DFT results

GeSi3O8 (space group Immm), (010) surface, 9.0 Å film | GGA-PBEsol | VBM depth below vacuum 7.76 eV
Cs2Pb2BrCl5 (space group I4/mmm) | MACE-MPA-0+D3(BJ) (machine-learned potential) | Debye temperature from elastic wave velocities 157.4 K
Pt2GeSi (space group P21/m) | GGA-PBEsol | average DOS within approximately ±0.2 eV of the Fermi level 0.249 states/eV per atom
ScGeSbTe4 (space group R3m), Hg substituting for Sb, 1 in 4 | rVV10 | average DOS within approximately ±0.4 eV of the Fermi level 0.173 states/eV per atom
CuInSSe (space group P3m1) | GGA-PBE | average DOS within approximately ±0.2 eV of the Fermi level 0.171 states/eV per atom | ⟨vF⟩ 2.679 10⁵ m/s
Hf2S2SeTe (space group Pm), free-standing 2D crystal, 2-layer | LDA (remark: doubtful) | WF 5.22 eV
Cs2O (space group Pnnm) | PBEsol+D3 (remark: doubtful: it relaxed to a cell whose proportions differ from the given one's by over 8%) | average volume per atom 29.4 Å^3/atom; vs measured: Cs2O (R-3m): volume 33.10 Å³/atom (diffraction)
L12 Au3Cu, neutral gold monovacancy, gold-rich, 32 atoms/cell | MACE-MPA-0 (machine-learned potential) | E_form 0.65 eV
RuCoGeSi (space group P21) | GGA-PBEsol | net spin moment 0.22 Bohr magnetons per atom
SbIn2As3 (space group P-6m2), neutral antimony on the arsenic site (next to 3 In and 3 Sb), 24 atoms per supercell | WC | average DOS within approximately ±0.4 eV of the Fermi level 0.387 states/eV per atom
Ta2CN (space group Pmma), substitutional hydrogen impurity at the nitrogen site, sublattice concentration 1/8 | LDA | average DOS within approximately ±0.4 eV of the Fermi level 0.460 states/eV per atom
NbPtSSe3 (space group P3m1), neutral Nb vacancy, 24-atom cell | r²SCAN | average DOS within approximately ±0.4 eV of the Fermi level 0.330 states/eV per atom
V2RuCoGe2 (space group Pmn21), (1 0 0) face, 9.4 Å slab | PW91 | average DOS within approximately ±0.2 eV of the Fermi level 1.050 states/eV per atom
SnSiO4 (space group Cmmm), under +3% of biaxial strain in the (010) plane ({110} on the underlying tetragonal axes) | GGA-PBE | length of lattice vector a 6.468 Å | length of lattice vector b 6.519 Å | cell length c 3.067 Å
CsCl-type rhodium aluminide, (1 1 0) face, 8.5 Å slab | GGA-PBEsol | WF 4.92 eV
Sb4Se3Te3 (space group C2/m), (0 1 0) face, 8.3 Å slab | HSE | electron affinity χ 3.85 eV
L11 PtCu, (11-20) face, 6.8 Å slab | GGA-PBE | average nearest-neighbour interatomic distance 2.594 Å | slab thickness between the outermost nuclei 5.274 Å | minimum interatomic distance 2.578 Å
SnPtS4, sheet | HSEsol | electron affinity χ 4.64 eV
In2Al5AsSb3P3 (space group Cm) | PET-MAD-S 1.6 (machine-learned potential) | ΔHf -0.40 eV/atom
Zn3S2Se (space group Imm2), (1 0 0) face, 9.6 Å slab | PBEsol+D3(BJ) | surface energy γ 0.82 J m-2
NbTiO4 (space group Cmmm), (100) surface, 6.7 Å film | GGA-PBE | average nearest-neighbour interatomic distance 1.911 Å | slab thickness between the outermost nuclei 6.259 Å | minimum interatomic distance 1.820 Å
TlBi2 (space group P6/mmm), (11-20) face, 11.5 Å slab | GGA-PBE (remark: doubtful) | average DOS within approximately ±0.2 eV of the Fermi level 0.459 states/eV per atom
Mg2Zn2S3Se (space group Pmm2) | LDA (remark: doubtful: it includes the strain energy of another functional's geometry) | ΔHf -1.11 eV/atom
Al12Ag3Au (space group Im-3m) | MACE-MPA-0 (machine-learned potential) | GH 8.67 GPa | Hill-averaged Young's modulus 25.13 GPa | Γ-point frequency of the computational cell's topmost phonon branch 272.7 cm^-1 | Poisson's ratio from the Hill-averaged bulk and shear moduli 0.449 | longitudinal sound speed in the polycrystalline material 4.190 km s⁻¹ | transverse sound velocity vt of the polycrystalline aggregate 1.281 km s⁻¹
HfMoO5 (space group Pmn21), (1 0 0) face, 5.7 Å slab | PBE0@PBE | calculated Eg 4.91 eV
In4S5Se (space group C2), (100) surface, 9.7 Å film | GGA-PBE | electron affinity χ 5.17 eV
WTaS3Se (space group P3m1), P substituting for Se, 1 in 4 | PBE+D3(BJ) | length of lattice vector a 3.261 Å | cell length c 12.07 Å | average distance from the dopant site to its 3 nearest neighbors 2.425 Å | relative change in mean atomic volume -0.782 %
Si2GeSn (space group R3m), neutral silicon on the germanium site, 28 atoms per supercell | revPBE | calculated ε(lowest unoccupied) − ε(highest occupied) 0.021 eV
Cs3P2Br7Cl2 (space group Cm) | SevenNet-0 (machine-learned potential) | average volume per atom 37.4 Å^3/atom
4H-tin(IV) sulfide, free-standing 2D crystal, 2-layer | PBE+D3(BJ) | cleavage energy 0.33 J m-2
beta-beryllia, (1 0 0) face, 11.5 Å slab | GGA-PBEsol | surface energy γ 1.00 J m-2
zinc(II) selenide (ZnSe) (space group P4/nmm), free-standing 2D crystal, 1L | HSE06@PBE | calculated minimum direct band gap 3.376 eV; vs measured: bulk ZnSe (F-43m): band gap 2.58 eV (298 K)